Computed values

CeB3C3 (R3m), +3% biaxial strain in the (0001) plane; PBEsol; lattice constant a 6.204 Å; lattice constant c 6.087 Å; density 5.121 g/cm³; mean distance to the nearest neighbour 1.681 Å; shortest distance from B to its first shell of neighbours 1.525 Å; longest distance from B to its first shell of neighbours 1.597 Å
ErMn2F8 (#121); PBE+U; lattice constant a 5.036 Å; lattice constant c 11.07 Å
MgZnW2O8 (#3), under biaxial strain of +1% in the (001) plane; PBE; lattice constant a 4.786 Å; lattice constant b 5.838 Å; lattice constant c 4.946 Å; density 7.034 g/cm³; mean distance to the nearest neighbour 1.893 Å; shortest distance from Mg to its first shell of neighbours 2.079 Å
GaBN2 (#156); r²SCAN; lattice constant a 2.886 Å; lattice constant c 14.37 Å; density 5.218 g/cm³; mean distance to the nearest neighbour 1.668 Å; shortest distance from B to its first shell of neighbours 1.501 Å; longest distance from B to its first shell of neighbours 1.534 Å
rutile hafnium oxide (#136), [110] axis strained uniaxially by +2%; PBEsol; lattice constant a 4.862 Å; lattice constant c 3.178 Å; density 9.307 g/cm³; mean distance to the nearest neighbour 2.078 Å; shortest distance from Hf to its first shell of neighbours 2.071 Å; longest distance from Hf to its first shell of neighbours 2.114 Å; vs lab value: unstrained HfO2 (tetragonal, P42/nmc): density 10 g/cm³ (high-temperature form)
B2 TiCu (Pm-3m); PBEsol; lattice constant a 3.036 Å; density 6.614 g/cm³; mean distance to the nearest neighbour 2.629 Å; vs lab value: TiCu (amorphous): density 6.25 g/cm³
W3MoTe8 (#187), under biaxial strain of +3% in the (0001) plane; rev-vdW-DF2; lattice constant a 3.641 Å; lattice constant c 27.78 Å; density 8.684 g/cm³; mean distance to the nearest neighbour 2.756 Å; shortest distance from Te to its first shell of neighbours 2.753 Å; longest distance from Te to its first shell of neighbours 2.756 Å
Al2CS (#166); PBE; lattice constant a 3.206 Å; lattice constant c 16.48 Å; density 3.330 g/cm³; mean distance to the nearest neighbour 2.220 Å; shortest distance from Al to its first shell of neighbours 2.120 Å; longest distance from Al to its first shell of neighbours 2.120 Å
OsSb2 (Pnnm); PBEsol; lattice constant a 5.955 Å; lattice constant b 6.688 Å; lattice constant c 3.204 Å; density 11.29 g/cm³; mean distance to the nearest neighbour 2.624 Å; vs lab value: a = 5.912, c = 3.196 Å (on the paper's own axes), density 11.291 g/cm³ (loellingite)
Hf2Zr3N5 (#12), under biaxial strain of +1.2% in the (010) plane; PBEsol; lattice constant a 10.75 Å; lattice constant b 3.174 Å; lattice constant c 7.945 Å; density 9.865 g/cm³; mean distance to the nearest neighbour 2.249 Å; shortest distance from Hf to its first shell of neighbours 2.234 Å
Pt2GeSi (#26), [010] axis strained uniaxially by -0.75%; LDA; lattice constant a 3.627 Å; lattice constant b 11.83 Å; lattice constant c 5.660 Å; density 13.43 g/cm³; mean distance to the nearest neighbour 2.431 Å; shortest distance from Si to its first shell of neighbours 2.403 Å
ZnCdW2O6 (#155), under biaxial strain of -3% in the (0001) plane; PBEsol; lattice constant a 5.368 Å; lattice constant c 13.38 Å; density 9.569 g/cm³; mean distance to the nearest neighbour 2.001 Å; shortest distance from Zn to its first shell of neighbours 1.998 Å; longest distance from Zn to its first shell of neighbours 1.998 Å